Q: What does rVV10 give for 2H-CrS2 [P63/mmc] (+5.4% shear strain between [11-20] and [0001])?
A: The E_strain is 0.915 meV atom⁻¹ and the shear stress component is 0.251 GPa.

Q: What does r²SCAN+rVV10 give for Bi₂Sr₄O [I4/mmm]?
A: The formation enthalpy is -1.7 eV atom⁻¹.

Task: estimate the PBEsol+D3 result for Zn₃BeTe₄ [I4̄2m] (+1% equibiaxial strain in (001)).
Answer: computed minimum direct band gap 1.599 eV

Task: estimate the MACE-MPA-0 (machine-learned potential) result for Ge2Si3C2 [R3m] (at 4 GPa).
Answer: atomic volume 15 Å3/atom

Task: estimate the r²SCAN result for Zn₂Cd₃MgSe₆ [P3m1] (+2.4% equibiaxial strain in (112̄0)).
Answer: computed minimum direct band gap 1.116 eV

Q: What does HSE06 give for Cr₃N₂ [R3̄m]?
A: The atomic volume is 8 Å3/atom.

Task: estimate the GLLB-SC result for GeSi3 [P3m1] (at 8 GPa).
Answer: computed Eg 0.5 eV

Task: estimate the r²SCAN+D3(BJ) result for Ta₂Se [P4/nmm] (ε_[110] = -1.6%, uniaxial).
Answer: computed Eg 0.0 eV
In experiments on unstrained Ta2Se (P4/nmm), the band gap is 0 eV (a metal, no gap).

Q: What does r²SCAN give for ZnO [F-43m] (-1.6% biaxial strain in the (110) plane)?
A: The E_strain is 4.270 meV atom⁻¹ and the average of the two in-plane principal stresses (tension taken as positive) is -3.475 GPa.

Task: estimate the HSE06 result for Ta₂Ba₂O₇ [Imma].
Answer: mass per unit volume 7.660 g/cm^3, average nearest-neighbor distance ⟨dNN⟩ 2.078 Å, lattice constant a 7.631 Å, unit-cell edge length b 10.68 Å, cell length c 7.965 Å and mean distance between the tantalum site and the 6 closest atoms 2.000 Å

Q: What does rMS-RPBEl give for TiAuCuZn [F-43m]?
A: The formation enthalpy is -0.3 eV atom⁻¹.

Q: What does HSE03 give for GaCo₂Mg₃ [P4/mmm] (remark: doubtful: it relaxed to a cell whose proportions differ from the given one's by over 8%)?
A: The mean density of states in a window of roughly ±0.2 eV centred on EF is 0.333 states/eV per atom, the spin polarisation near the Fermi level is -5.18 % and the max. atomic spin moment ms is 1.929 μ_B.